Computed values

tetragonal ScBi2O4Cl in P4/mmm; DFT-HSE06; calculated VBM–CBM gap: 2.7 eV
C6H8B2O4 in P-1, +2.4% biaxial strain in the (010) plane; rVV10; average volume per atom: 9 Å^3/atom; vs experiment: unstrained C6H8B2O4 (P-1): volume = 9.30 Å³/atom (293 K, diffraction)
Hf7AlC2N2 in Pmm2, at 16 GPa; DFT-r2SCAN; unit-cell parameter a: 3.197 Å; length of lattice vector b: 7.414 Å; c-axis length: 7.178 Å; density: 12.97 g cm⁻³; mean distance to the closest neighbouring atom: 2.128 Å; min. Hf–1NN distance: 2.131 Å
AgZnBi in C2/m; DFT (LDA); N(E) within ~0.2 eV of E_F: 0.263 states/eV per atom
Sn5Pb4Si3 in P3m1, at 1 GPa; DFT-r2SCAN; average volume per atom: 32 Å^3/atom
NpCuPO in P4/nmm; DFT-HSE06; calculated VBM–CBM gap: 0.0 eV
orthorhombic Ba2RhPdSn4 in Amm2, under an applied pressure of 1.5 GPa; DFT (LDA); N(E) within ~0.2 eV of E_F: 0.448 states/eV per atom
tetragonal CoNi5Al2 in I4/mmm; DFT-r2SCAN; average volume per atom: 11 Å^3/atom
tetragonal Ag4TeF2 in I4/mmm; DFT (LDA); average volume per atom: 22 Å^3/atom
rhombohedral In3GaNAs3 in R3m, under an applied pressure of 4 GPa; DFT-PBEsol; N(E) within ~0.2 eV of E_F: 0.134 states/eV per atom
TaTiCo2 in Pmmm, Pmmm order; DFT-r2SCAN; net magnetization: 0.7 μB per atom
monoclinic Sc3PO2 in C2/c; MACE-MPA-0 (machine-learned potential); average volume per atom: 13 Å^3/atom
Ni2PSb2Cl in P21; DFT-PBEsol; formation energy: -0.3 eV per atom
trigonal MgZn5S4Se2 in P3m1, under an applied pressure of 4 GPa; DFT-r2SCAN; calculated VBM–CBM gap: 2.4 eV
trigonal BaRhWO6 in P312; MACE-MPA-0 (machine-learned potential); polycrystalline shear modulus in the Voigt-Reuss-Hill approximation: 29.26 GPa; Young's modulus (Voigt–Reuss–Hill average): 77.57 GPa; elastic stiffness coefficient c11: 137.2 GPa; elastic stiffness coefficient c12: 69.34 GPa; elastic stiffness coefficient c13: 43.63 GPa; elastic stiffness coefficient c33: 97.97 GPa
orthorhombic AgSbTe2 in Cmmm; DFT (LDA); calculated VBM–CBM gap: 0.0 eV; vs experiment: AgSbTe2 (rocksalt, Fm-3m): band gap = 0.01 eV
rhombohedral BaZnC2O6 in R-3m; DFT-HSE06; calculated VBM–CBM gap: 5.1 eV
tetragonal Ca2Ir4ZnSi3 in P-4m2; optB88-vdW; N(E) within ~0.2 eV of E_F: 0.321 states/eV per atom
monoclinic PbHgSSe in P2/m; PET-OMAD-S (machine-learned potential); polycrystalline shear modulus in the Voigt-Reuss-Hill approximation: 21.91 GPa; Young's modulus (Voigt–Reuss–Hill average): 58.61 GPa; isotropic Poisson ratio (VRH): 0.338; polycrystalline P-wave velocity: 3.169 km s⁻¹; polycrystalline transverse sound velocity: 1.569 km s⁻¹; θ_D^el: 181.3 K
tetragonal FeCoNi6 in P4/mmm; PET-OMat-S (machine-learned potential); average volume per atom: 11 Å^3/atom
tetragonal GeSiC in I-4m2, (001) plane strained biaxially by +3%, remaining dimensions unchanged; DFT-PBEsol; N(E) within ~0.2 eV of E_F: 0.201 states/eV per atom; ΔE vs. the undeformed cell: 20.25 meV per atom; ⟨σ_∥⟩ (tension positive): 7.176 GPa
Hf3V5Zn2 in Amm2; DFT-PBEsol; N(E) within ~0.2 eV of E_F: 1.222 states/eV per atom; spin polarization around the Fermi energy: -4.39 %; highest spin moment of any atom: 0.868 μB
orthorhombic VWB2 in Amm2; WC; N(E) within ~0.2 eV of E_F: 0.448 states/eV per atom; average v_F: 4.667 10⁵ m/s
cubic ScCd2Zn in Fm-3m; PET-MAD-S 1.6 (machine-learned potential); bulk modulus K: 76 GPa
hexagonal Ni8AgAu3 in P-6m2; LAK; net magnetization: 0.5 μB per atom
monoclinic Hg4Se3S in Cm; r2SCAN+D3(BJ); m_e*: 0.34 m_e
tetragonal LiAgSn2Te2F2 in P-4m2; DFT-HSE06; formation energy: -1.1 eV per atom
Li2HgSiSe3Te in P1, P1 order with 50% unlike pairs; HLE16; m_e*: 0.26 m_e
ZnNbVO6 in Cm, -1% uniaxial strain along [100]; DFT (LDA) (remark: doubtful); m_e*: 2.77 m_e
MnAu5 in Pmmn, +1.2% biaxial strain in the (100) plane; SevenNet-0 (machine-learned potential); ΔE vs. the undeformed cell: 0.655 meV per atom; ⟨σ_∥⟩ (tension positive): 0.493 GPa
cubic Mn2CoSn in F-43m, under an applied pressure of 15 GPa; DFT-r2SCAN; net magnetization: 2.2 μB per atom; vs experiment: Mn2CoSn (F-43m) at ambient pressure: saturation moment per atom = 0.745 μB (polycrystal, 5 K, SQUID)
tetragonal Ni5Mn2Sb in I4/mmm; PBEsol+SOC; N(E) within ~0.2 eV of E_F: 0.632 states/eV per atom; highest spin moment of any atom: 3.152 μB; highest atom-resolved orbital moment m_L in absolute value: 0.016 μB